Compound & Space group & Case & experiment & Theory & Remark & Result \\
\hline
monoclinic Hf₂IrO₈Ti & #12 & -3% biaxial strain parallel to (001) & - & DFT-r2SCAN & - & V/N 11.3 Å³ per atom \\
tetragonal O₂Ti & #141 & - & O2Ti (rutile, P42/mnm): band gap = 3.1 eV (nominal reported gap) & DFT-r2SCAN & - & calculated E_gap 3.76 eV \\
α-N & Pa-3 & +2.25% shear strain between [001] and [110] & N2 (Pa-3): optical gap = 8.5 eV (film, 6 K, VUV absorption) & DFT (LDA) & - & calculated E_gap 6.94 eV \\
Fe2Pt & P-3m1 & at 10 GPa & - & PBEsol+SOC & - & density of electronic states g(E) within roughly 0.2 eV on either side of the Fermi level 1.186 states/eV per atom; largest local magnetic moment (spin contribution) 2.728 Bohr magnetons; largest absolute orbital contribution to an atom's magnetic moment 0.096 Bohr magnetons \\
hexagonal Hf₅Ta & #189 & - & - & DFT-r2SCAN & - & density of electronic states g(E) within roughly 0.2 eV on either side of the Fermi level 1.058 states/eV per atom \\
Y3ScO6 & R3 & +1.6% uniaxial strain along [0001], other dimensions held & - & r2SCAN+D3(BJ)-ATM & doubtful & CBM effective mass 1.74 m₀ \\
ZrMn6GaPb5 & P-6m2 & - & - & SevenNet-0 (machine-learned potential) & not the ground state & Voigt–Reuss–Hill shear modulus 35.78 GPa; Young's modulus (Voigt–Reuss–Hill average) 90.68 GPa; single-crystal elastic constant C11 128.6 GPa; single-crystal elastic constant C12 41.51 GPa; single-crystal elastic constant C13 25.91 GPa; single-crystal elastic constant C33 139.9 GPa \\
rhombohedral CoIrZr₂ & #166 & at the lattice parameters of Ti₂IrCo & - & HSE12s & - & calculated E_gap 0.00 eV \\
orthorhombic BiSc₅Se₄ & #71 & - & - & DFT-r2SCAN & - & V/N 21.7 Å³ per atom \\
Ta4Rh & I4/m & +1.5% biaxial strain in the (001) plane & - & PET-MAD-S 1.6 (machine-learned potential) & - & strain energy per atom 4.751 meV/atom; average in-plane stress (tensile positive) 2.918 GPa \\
L12 InPt₃ & - & - & volume = 15.86 Å³/atom (diffraction) & OFR2 & - & V/N 16.0 Å³ per atom \\
YLu2Au3 & P4/mmm & - & - & PET-OMAD-S (machine-learned potential) & - & lowest zone-centre optic mode frequency (negative when imaginary) 43.73 cm-1 \\
hexagonal NSc₂ & #186 & - & - & DFT-r2SCAN & - & V/N 16.2 Å³ per atom \\
SrCaSn2O6 & Pmn21 & - & - & DFT-PBEsol & - & V/N 12.9 Å³ per atom \\
rhombohedral ErO₂Pd & #166 & - & - & SevenNet-0 (machine-learned potential) & - & B0 117 GPa \\
trigonal Hg₃PbSSe₃ & #156 & -3% biaxial strain parallel to (0001) & - & PET-MAD-S 1.6+D3(BJ) (machine-learned potential) & - & V/N 29.4 Å³ per atom \\
Cs2CuNiCl6 & P-3m1 & on the lattice of Rb2CuNiCl6 & - & DFT-r2SCAN & - & mean nearest-neighbour distance 2.616 Å; average of the 12 shortest interatomic distances from the Cs site 3.556 Å \\
tetragonal Al₃CoRh₂ & #123 & - & - & LDA (VWN) & - & density of electronic states g(E) within roughly 0.2 eV on either side of the Fermi level 0.336 states/eV per atom \\
cubic Ir₇Ni & #225 & - & - & DFT-PBEsol & - & net magnetization 0.25 μB per atom \\
trigonal Al₅CoNi₄ & #156 & -3.6% biaxial strain parallel to (0001) & - & DFT-HSE06 & - & net magnetization 0.26 μB per atom \\
trigonal AlCaF₆In & #149 & - & - & DD-r2SCANH & - & calculated E_gap 7.00 eV \\
triclinic C₄H₅BrN₂O & #2 & - & volume = 11.53 Å³/atom (293 K, diffraction) & r2SCAN+D3(BJ) & - & V/N 10.9 Å³ per atom \\
monoclinic CaGe₂O₅ & - & +1.8% [100]/[010] shear strain & - & DFT-r2SCAN & - & hole effective mass (harmonic mean over directions) 2.674 m₀; strain energy per atom 0.629 meV/atom; shear stress 1.012 GPa \\
Fe2Co3Ge & P-3m1 & - & - & MS2 & doubtful: it includes the strain energy of another functional's geometry & formation enthalpy -0.31 eV atom⁻¹ \\